| Crystal | Space group | Case | Functional | Result | expt. |
|---|---|---|---|---|---|
| ScTaO4 | P21212 | - | MACE-MPA-0+D3(BJ) (machine-learned potential) | total-energy difference E − E(ordered P2/c) 36.22 meV per atom | - |
| Nb₃Ni₄ | I4/mmm, No. 139 | +0.75% equibiaxial strain in (110) | DFT-r2SCAN | lattice parameter a 3.157 Å; unit-cell parameter c 19.52 Å; ρ 8.770 g/cc; average nearest-neighbor distance 2.574 Å; shortest Nb–neighbor distance in the first coordination shell 2.571 Å; maximum distance from Nb to its first-shell neighbors 3.176 Å | - |
| Ca₂IrGaO₆ | C2/m, No. 12 | (010) plane strained biaxially by +1.5%, remaining dimensions unchanged | DFT-r2SCAN | electronic density of states near the Fermi level (within about 0.2 eV) 0.384 states/eV per atom; spin polarization around the Fermi energy -98.42 %; largest local spin magnetic moment μ_spin 1.116 μB; energy difference ΔE with respect to the unstrained lattice 6.447 meV per atom; half-trace of the in-plane stress tensor (compression negative) 6.219 GPa | - |
| Ag₂ZnSiO₄ | Pc, No. 7 | +1% equibiaxial strain in (010) | PET-OMAD-S (machine-learned potential) | V/N 12.8 Å³ per atom | unstrained Ag2ZnSiO4 (Pc): volume 12.98 Å³/atom (diffraction) |
| CV₂ | P3̄m1, No. 164 | - | SevenNet-0 (machine-learned potential) | Voigt–Reuss–Hill shear modulus 76.03 GPa; Hill-averaged Young's modulus 203.8 GPa; elastic constant C11 315.9 GPa; elastic constant C12 133.7 GPa; elastic constant C13 172.2 GPa; elastic constant C33 328.4 GPa | - |
| Ni₃Fe | P6₃/mmc, No. 194 | - | r2SCAN-L | formation energy -0.07 eV/atom | - |
| YPdAl₅ | P4/mmm, No. 123 | - | PET-OMat-S (machine-learned potential) | elastic constant C44 55.35 GPa; νH 0.235; aggregate compressional wave velocity VP 6.143 km/s; transverse wave speed cT in a polycrystalline solid 3.614 km/s; θD from the mean sound velocity 451.1 K | - |
| Mo₂GaC MAX phase | P6₃/mmc, No. 194 | uniaxially strained by -0.75% along [112̄0] | DFT-r2SCAN | V/N 13.2 Å³ per atom | - |